cubic Hg4Po3Te in Pm-3m, No. 221 / OFR2 / atomic volume 29 A^3/atom
cubic zinc oxide (ZnO2) in Fm-3m, No. 225 / mBEEF / atomic volume 10 A^3/atom
Mo2S2SeTe in C2/m / HSE06+D3 / atomic volume 20 A^3/atom
orthorhombic ordered HfCuSn0.5Si0.5As0.75P0.25 in Fmm2, No. 42 / SevenNet-0 (machine-learned potential) / atomic volume 17 A^3/atom
monoclinic intermetallic CoAgAl5 in Cm, No. 8 / PBEsol / atomic volume 15 A^3/atom
monoclinic bismuth aluminum oxide (BiAl3O6) in C2, No. 5 / PBEsol / atomic volume 14 A^3/atom
fluorite NpO2 / r2SCAN / atomic volume 13 A^3/atom [measured: volume = 13.37 Å³/atom (diffraction)]
Sc2Co3Cu4 in Fmmm / r2SCAN / atomic volume 13 A^3/atom